Simulation summary

r²SCAN gives the (10-10) YHf2B6 surface (P6/mmm) an E_surf of 3.0 J m-2.
r2SCAN, against HSE06's band edges predicts that interstitial H (H_i) in stannite-type CZGS has a donor ionization energy ΔED from the conduction band edge of 0.50 eV, an acceptor energy level EA measured from the top of the valence band of 1.14 eV, a deepest defect level measured from the nearest band edge of 0.50 eV and a formation energy of H_i⁺ at the VBM of 1.05 eV.
r2SCAN+U predicts that CuAl2O4H (R-3m) has a density ρ of 4.32 g/cm3.
r²SCAN gives Ag23SnTcSb7O32 (C2) a net spin moment of 0.0 μB/atom.
r²SCAN gives Mn4Sn3 (Pnma) a density ρ of 7.00 g/cm3, an energy above the lowest-energy combination of other phases of 9 meV/atom, an E_coh of 3.29 eV/atom and a N(EF) of 0.47 per eV per atom.
r²SCAN gives Ir6Pt2B8IBr2 (P-1) an elastic shear modulus of 23 GPa and a modulus of elasticity of 59 GPa.
r²SCAN gives the (10-10) surface of CaY8MgSi6O26 (P3) (remark: about 2.0 eV more on a face of like energy; a learned potential puts a cut that couldn't be used 0.33 J/m² lower) a semi-local DFT ionization potential (IP) of 5.54 eV and an electron affinity χ from a semilocal functional of 0.17 eV.
In experiments on BiCdO2Cl (P21/m), the volume is 18.65 Å³/atom (293 K, diffraction). r2SCAN+rVV10 gives BiCdO2Cl (P4mm) a cell volume per atom of 20 Å³/atom.
r2SCAN+rVV10 gives cesium auride (CsAu) (Fm-3m) an E_f of -0.2 eV/atom.
r2SCAN+rVV10 gives AgBeAlTe3 (Cc) a calculated band gap of 2.1 eV.
As measured, SnTa2O6 (Cc) has a volume of 12.85 Å³/atom (diffraction). r²SCAN gives SnTa2O6 (C2) a cell volume per atom of 15 Å³/atom.
HSE06 predicts that SrCu3Ti4O12 (Im-3) has an E_f of -2.5 eV/atom.
PBEsol gives magnesium tungsten oxide (MgWO4) (C2) an elastic shear modulus of 50 GPa and a modulus of elasticity of 128 GPa.
r²SCAN gives Nd3AcCu4O12 (Im-3) (remark: 4f moments left out) a max. atomic moment of 0.70 μ_B, a saturation magnetization of 0.00 T and an energy by which FM order is favored over the best competing order of -80 meV per magnetic atom.
r²SCAN gives Fe7Ni16B6 (I4/mmm) a max. atomic moment of 3.35 μ_B, a saturation magnetization of 1.06 T, an abs(P(EF)) of 41 % and an energy by which FM order is favored over the best competing order of 23 meV per magnetic atom.
r2SCAN, against HSE06's band edges predicts that interstitial H (H_i) in clinopyroxene magnesium metagermanate (C2/c) has a donor ionization energy ΔED from the conduction band edge of 0.64 eV, a deepest defect level measured from the nearest band edge of 0.64 eV and a formation energy of H_i⁺ at the VBM relative to H2 gas of -2.08 eV.
HSE06 predicts that RaBa12O6(O2)7 (I4/mmm) has a calculated band gap of 2.9 eV.
r2SCAN+rVV10 gives the (10-14) PbZn(BO3)2 surface (R-3) a semi-local DFT ionization potential (IP) of 7.69 eV and an electron affinity χ from a semilocal functional of 5.82 eV.
r²SCAN predicts that Ca2As (I4/mmm) (no spin) has a density ρ of 3.14 g/cm3, an E_coh of 3.47 eV/atom and a N(EF) of 0.169 per eV per atom.
r²SCAN predicts that KIr3O6 (Cmcm) has a cell volume per atom of 16 Å³/atom.
r2SCAN+rVV10 gives LiIn2AsTeSe (Imm2) an E_f of -0.7 eV/atom.
RPBE predicts that the (11-21) surface of hexagonal CoNiP (P-62m) has a N adsorption energy (RPBE) of -0.28 eV, an O adsorption energy (RPBE) of 0.04 eV and a DFT-RPBE ΔΔE_ads(N − O) of -0.32 eV.
r²SCAN gives SrPtSb (P-6m2) a density ρ of 8.29 g/cm3, an energy above the lowest-energy combination of other phases of 6 meV/atom, an E_coh of 4.42 eV/atom and a N(EF) of 0.46 per eV per atom.
r²SCAN predicts that scandium aluminate perovskite (Pnma) (remark: without LO-TO splitting) has a highest Γ-point phonon frequency of 728 cm^-1.